BC18O2F15 (P-1): theory against experiment

Volume
- calculated, r²SCAN+rVV10: 11.77 Å³/atom
- lab: 12.77 Å³/atom (203 K, diffraction)